Computed values

## Ba2V2O7 [C2/m], (110) surface, 12.3 Å film
DFT-HSE06 results
IP: 6.65 eV

## SrNiF4(010) slab [Cmc2_1], 7.2 Å thin film
DFT-r2SCAN results
remark: not the ground state
IP: 6.36 eV

## Ga4Se3S [C2/m], sheet, 1-layer-thick film
r2SCAN+rVV10 results
remark: doubtful
IP: 6.12 eV

## ZrSe2 [R-3m], sheet, 2-layer stack
vdW-DF-cx results
IP: 5.66 eV
experimental value: ZrSe2 (P-3m1): ionisation energy = 6.12 eV (single crystal, (001) face, photoemission)

## Tl2ZrF6(10-10) slab [P-3m1], 15.8 Å thin film
vdW-DF3-opt2 results
IP: 7.59 eV

## Ga2STe2(100) slab [Imm2], 8.2 Å thin film
DFT (LDA) results
IP: 5.50 eV

## alpha-V2O5 [Pmmn], (100) surface, 7.1 Å film
DFT-HSE06 results
IP: 9.10 eV

## CaSn2S5(010) slab [P-1], 12.8 Å thin film
DFT-HSE06 results
IP: 6.71 eV

## AgBO2 [C2/c], (001) surface, 7.6 Å film
DFT-PBEsol results
IP: 6.34 eV

## InGa3Se4 [P2/m], sheet, 1 layer
DFT (LDA) results
remark: doubtful
IP: 6.07 eV

## Ag2Cr2TiSe6(10-10) slab [P-31m], 10.8 Å thin film
HSEsol results
remark: doubtful: this k-mesh is coarse for a metal
IP: 5.62 eV

## In5PAs4(100) slab [Imm2], 8.5 Å thin film
r2SCAN+D3(BJ) results
IP: 5.20 eV

## CdZn3Se2Te2 [Cm], (010) surface, 6.3 Å film
DFT-HSE06 results
IP: 6.16 eV

## CdHgS2(110) slab [I-42d], 8.3 Å thin film
HISS results
IP: 6.67 eV

## ZrSnPtS6 [Cm], sheet, 2-layer stack
DFT-HSE06 results
IP: 7.01 eV

## Y2ScAlO6(010) slab [P2_1/c], 8.3 Å thin film
DFT-r2SCAN results
IP: 6.26 eV

## CuC2NH2Br, sheet
HISS results
IP: 5.62 eV

## Cs2SrSn2Se4(010) slab [C2/m], 8.5 Å thin film
DFT-PBEsol results
remark: doubtful: the cells may differ in a second way, such as a distortion that only some of them made, so their differences needn't come from the stated change
IP: 4.18 eV

## SrZnOTe(100) slab [Cmc2_1], 4.2 Å thin film
DFT-r2SCAN results
IP: 5.28 eV

## GaAl2P2Sb(100) slab [I-4m2], 10.0 Å thin film
r2SCAN+SOC results
IP: 5.05 eV

## KTlSe2(101) slab [I4/mcm], 13.2 Å thin film
WC results
IP: 4.94 eV

## KNa2P [Pmmn], (100) surface, 4.9 Å film
DFT-PBEsol results
IP: 2.56 eV

## LaSeO3F(010) slab [P2_1/m], 11.1 Å thin film
DFT-HSE06 results
remark: doubtful: the cells may differ in a second way, such as a distortion that only some of them made, so their differences needn't come from the stated change
IP: 7.25 eV

## SnGeBi2Se5(010) slab [Cm], 11.6 Å thin film
DFT (LDA) results
IP: 4.93 eV

## Li4SeO5(001) slab [C2/c], 15.5 Å thin film
HSE12s results
IP: 6.98 eV

## SrB2C2, (100) film, ~8 Å thick ({110} of the parent tetragonal lattice)
MGGAC results
IP: 4.40 eV

## NaAcPo2(11-20) slab [R-3m], 9.6 Å thin film
DFT-r2SCAN results
IP: 4.50 eV

## YSI, sheet
SCAN+rVV10 results
IP: 6.96 eV

## CuBi3O6(110) slab [P2/m], 12.6 Å thin film
r2SCAN+D4 results
IP: 5.37 eV

## InAl2P2As(010) slab [Cm], 4.0 Å thin film
MVS results
IP: 6.29 eV

## CsLiHgF6(11-20) slab [P312], 5.5 Å thin film
DFT-PBEsol results
remark: doubtful: the cells may differ in a second way, such as a distortion that only some of them made, so their differences needn't come from the stated change
IP: 7.70 eV

## TeO2(010) slab [Fdd2], 10.6 Å thin film
DFT-HSE06 results
IP: 6.72 eV